Simulation summary

Rb2NaMgF6 (#225), substitutional lithium impurity at the magnesium site, substitution level 1/4 / v2-sregTM / average DOS within approximately ±0.4 eV of the Fermi level 1.531 states/eV per atom
Ag7PdAl (#44) / PBEsol+DMFT / highest long-lived on-site d-electron moment in the paramagnetic (PM) phase 0.012 Bohr magnetons / largest equal-time local magnetic moment of any d shell 0.582 Bohr magnetons / QP mass enhancement 1.003
(001)-oriented RbSb surface (#19), thickness t = 19.1 Å / sX-LDA / calculated direct gap E_g,dir 0.859 eV [experiment: bulk RbSb (P212121): band gap 0.88 eV]
Mg2ZrO4 (#12), neutral zirconium vacancy defect, supercell size: 42 atoms, reference: pure elements / r²SCAN / energy of formation 17.3 eV
Hf7ZrC3N5 (#156), substitutional oxygen impurity at the nitrogen site (site 1 of 5), O doping level: 20% / r²SCAN / lattice constant a 3.183 Å / cell parameter along the c axis 22.02 Å / mean dopant–neighbour distance over the 6 closest atoms 2.376 Å / change in average atomic volume 0.378 %
Heusler MnCu2In / r²SCAN+rVV10 / mean atomic volume 14 Å³/atom [experiment: volume 15.02 Å³/atom (diffraction)]
(010)-oriented TiNi2CuAl2 surface (#38), thickness t = 8.5 Å / HISS / WF 4.6 eV
V2WMoSi8 (#10), substitutional tin impurity at the silicon site (next to 1 Mo, 5 Si, 2 V and 2 W), substitution level 1/16 / r²SCAN / lattice constant a 6.371 Å / b-axis length 3.202 Å / cell parameter along the c axis 8.500 Å / mean dopant–neighbour distance over the 10 closest atoms 2.703 Å / change in average atomic volume 3.090 %
(010)-oriented SrWGaO5 surface (#15), thickness t = 9.1 Å / HSE06 / ionization energy 6.1 eV
(101)-oriented Sc5Ru4Pt surface (#123), thickness t = 9.4 Å / PBEsol / WF 3.5 eV
Pb4Cd3S5Te2 (#1), neutral lead vacancy defect (site 2 of 4), supercell size: 28 atoms, reference: pure elements / HSE06 (remark: doubtful: it includes the strain energy of another functional's geometry) / energy of formation 2.0 eV
Cs2PbF6 (#164), neutral cesium vacancy defect, supercell size: 27 atoms, reference: pure elements / PBEsol / energy of formation 7.3 eV
Ta4Os3Ru (#5) / rMS-RPBEl / average DOS within approximately ±0.4 eV of the Fermi level 0.644 states/eV per atom
Co2AlSi2 (#164), substitutional platinum impurity at the aluminum site, substitution level 1/6 / BLYP / average DOS within approximately ±0.4 eV of the Fermi level 0.447 states/eV per atom
HfZrPtSe6 (Cm), sheet, 1 layer / HSE06 / E_vac − E_CBM 4.5 eV
Pt4GaSn (P4/mmm), neutral Pt-on-Sn antisite, 24-atom cell / PBEsol / average DOS within approximately ±0.4 eV of the Fermi level 0.510 states/eV per atom